ordered In$_{0.6}$Ga$_{0.2}$Al$_{0.2}$As (R3m, No. 160), fixed In$_{3}$GaAlP$_{5}$ cell | PBE0 | calculated band gap: 1.81 eV
ReMoTe$_{4}$, isolated sheet | DFT (LDA) (remark: doubtful: it includes the strain energy of another functional's geometry) | formation energy from the elements: -0.04 eV per atom
ordered PdGe$_{0.5}$Si$_{0.5}$ (P4/mmm, No. 123) | DFT-PBE | elastic constant C$_{13}$: 126.1 GPa | elastic constant C$_{33}$: 163.1 GPa | elastic constant C$_{44}$: 26.55 GPa | Poisson's ratio ν$_{H}$ in the Hill approximation: 0.424 | speed of sound (longitudinal, polycrystalline): 4.413 km s⁻¹ | transverse elastic wave velocity in the polycrystal: 1.600 km s⁻¹
Sn$_{2}$HfSr$_{3}$S$_{9}$ (Cmmm, No. 65) | DFT-PBEsol | average volume per atom: 24.4 A^3/atom
ordered In$_{0.5}$Ga$_{0.5}$As$_{0.5}$Sb$_{0.5}$ (P3m1, No. 156) | DFT (LDA) | average volume per atom: 27.6 A^3/atom
SnZr$_{2}$Hf$_{2}$S$_{10}$ (R-3m, No. 166) | DFT (LDA) (remark: doubtful: it includes the strain energy of another functional's geometry) | formation energy from the elements: -1.41 eV per atom
2H delafossite copper aluminum dioxide | rigid-ion Morse (force field) | average volume per atom: 9.8 A^3/atom; vs measured: volume = 9.99 Å³/atom (diffraction)
CoMoSi (F-43m, No. 216) | PET-OMat-S (machine-learned potential) | shear modulus (VRH average): 66.33 GPa | Young's modulus E in the Hill approximation: 176.8 GPa | elastic constant C$_{11}$: 268.4 GPa | elastic constant C$_{12}$: 130.9 GPa | elastic constant C$_{44}$: 64.76 GPa | Poisson's ratio ν$_{H}$ in the Hill approximation: 0.333
Ta$_{3}$HfC$_{4}$ (Pm-3m, No. 221), at 5 gigapascals | PET-OMAD-S (machine-learned potential) | softest optical mode frequency at q = 0 (negative if unstable): 122.2 cm-1
tungsten(IV) telluride, isolated sheet, uniaxially strained in-plane by +4%, normal to a shortest lattice vector | DFT-PBE | in-plane lateral strain: -1.682 %
Ti$_{4}$LaCa$_{2}$NaO$_{12}$ (P-42m, No. 111), +0.8% equibiaxial strain in (100) | DFT-PBE | m$_{e}$*: 0.70 m_0
Al$_{2}$FeLaO$_{6}$ (I-42m, No. 121) | DFT-PBEsol (remark: not the ground state) | average volume per atom: 10.0 A^3/atom
magnesium monoxide (P4$_{2}$/mnm, No. 136) | DFT (r2SCAN) | m$_{e}$*: 0.38 m_0
ReO3-type scandium(III) fluoride | revPBE | softest optical mode frequency at q = 0 (negative if unstable): 116.2 cm-1
Ru2Pt2GeSi3 (Pm) | PET-OMat-S (machine-learned potential) | formation energy from the elements: -0.58 eV per atom
FeRbTe$_{2}$ (C2/c, No. 15) | WC | net magnetic moment μ: 0.00 μB/atom